Calculated properties

Within HSE06 hybrid DFT, tetragonal In₃NP₂ (#119) is found to have a theoretical maximum gap around the Fermi energy of 0.327 eV and a theoretical ε(lowest unoccupied) − ε(highest occupied) of 0.327 eV.

Within HSE06+D3(BJ), monoclinic SnPt₃Se₈ (tin platinum selenide) (#10) is found to have a theoretical maximum gap around the Fermi energy of 0.399 eV and a theoretical ε(lowest unoccupied) − ε(highest occupied) of 0.399 eV.

A neutral Hf vacancy in Hf2SnGeO8 (C2/m) (36-atom cell) was studied in LAK, where its theoretical maximum gap around the Fermi energy equals 2.159 eV and its theoretical ε(lowest unoccupied) − ε(highest occupied) equals 0.726 eV.

Within DD-r2SCANH, the neutral titanium vacancy (site 2 of 2) in orthorhombic HfTi₂SiO₈ (#44) (48-atom supercell) is found to have a theoretical maximum gap around the Fermi energy of 2.038 eV, a theoretical ε(lowest unoccupied) − ε(highest occupied) of 1.499 eV and a net spin magnetic moment per cell of 4 Bohr magnetons.

Experiment gives KGdS2 (R-3m) a band gap of 3.76 eV (doped, band edge in photoluminescence excitation). rhombohedral KGdS₂ (potassium gadolinium sulfide) (#166) was studied in DD-r2SCANH, where its theoretical maximum gap around the Fermi energy equals 3.456 eV, its theoretical ε(lowest unoccupied) − ε(highest occupied) equals 3.456 eV and its largest atomic spin magnetic moment equals 7.029 Bohr magnetons.

A cadmium-for-thallium substitution in monoclinic RbTlIn₂I₄ (rubidium thallium indium iodide) (#10) (site fraction 1/4) was studied in HSE06 hybrid DFT, where its theoretical maximum gap around the Fermi energy equals 1.472 eV and its theoretical ε(lowest unoccupied) − ε(highest occupied) equals 0.000 eV.

Within r2SCAN meta-GGA, a titanium-for-vanadium substitution in orthorhombic Cs₂AgVS₄ (cesium silver vanadium sulfide) (#70) (site fraction 1/4) is found to have a theoretical maximum gap around the Fermi energy of 1.518 eV and a theoretical ε(lowest unoccupied) − ε(highest occupied) of 0.000 eV.

Mg2OS (Pmmn) was studied in DD-RSH-CAM, where its theoretical maximum gap around the Fermi energy equals 5.204 eV and its theoretical ε(lowest unoccupied) − ε(highest occupied) equals 5.204 eV.